Computed values

Within DFT (PBEsol), cubic Na3SbSe4 (I-43m) (+1.5% biaxial strain in the (001) plane) is found to have a theoretical minimum direct band gap of 0.872 eV.

Within AM05, B1 Ga1 P1 Sb1 (P3m1) ([0001] axis strained uniaxially by -4.5%) is found to have a theoretical minimum direct band gap of 0.558 eV.

In experiments on SnO2 (rutile, P42/mnm), the band gap is 3.7 eV (0 K). Within DFT (PBEsol), anatase-type SnO₂ (I4₁/amd) is found to have a theoretical minimum direct band gap of 1.904 eV.

Within DFT (PBE), CuAu-ordered GaAlAs2 (P-4m2) (-0.8% uniaxial strain along [001]) is found to have a theoretical minimum direct band gap of 1.065 eV.

cubic Rb₂Te was studied in PBE+D3(BJ), where its theoretical minimum direct band gap equals 2.273 eV.

In experiments on BN (hexagonal (h-BN), P63/mmc), the smallest direct gap is 6.4 eV (film, 300 K, photocurrent spectroscopy). w-BN ([11̄00], [0001] shear strain component = +4.5%) was studied in HSE03, where its theoretical minimum direct band gap equals 9.572 eV.

In the lab, CaO (Fm-3m) shows a smallest direct gap of 6.88 eV (NaCl type, single crystal, 2 K, direct gap at X point). rock-salt CaO was studied in PBEsol+U, where its theoretical minimum direct band gap equals 3.916 eV.

Measurements on unstrained ZnTe (F-43m) find a band gap of 2.39 eV (2 K). cubic ZnTe (biaxial ε∥ = +1.6%, (001) plane) was studied in HSE06@PBE, where its theoretical minimum direct band gap equals 2.068 eV.

Al1 B2 N2 P1 (P3m1) (biaxial ε∥ = +0.75%, (0001) plane) was studied in PBE0, where its theoretical minimum direct band gap equals 3.109 eV.

Within SCAN, AlBN2 (P-4m2) is found to have a theoretical minimum direct band gap of 3.589 eV.

Na3As-type Na₃P was studied in HSE06@PBE, where its theoretical minimum direct band gap equals 1.153 eV.

Within GW (G₀W₀@PBE), Ca3NSb (Pm-3m) is found to have a theoretical minimum direct band gap of 1.151 eV.

N2 Sr2 Zn1 (I4/mmm) was studied in HSE06@PBE, where its theoretical minimum direct band gap equals 1.748 eV.

In experiments on unstrained Mg1 O1 (magnesia, Fm-3m), the band gap is 7.8 eV. Within WC, Mg1 O1 (Fm3̄m) (biaxial ε∥ = +1.2%, (001) plane) is found to have a theoretical minimum direct band gap of 4.489 eV.

Within hybrid DFT (HSE06), Al2BP3 (P3m1) (-1.6% biaxial strain in the (0001) plane) is found to have a theoretical minimum direct band gap of 2.223 eV.

rhombohedral KNbO3 (R3m) (+1% uniaxial strain along [0001], other dimensions held) was studied in HSE06@PBE, where its theoretical minimum direct band gap equals 4.901 eV.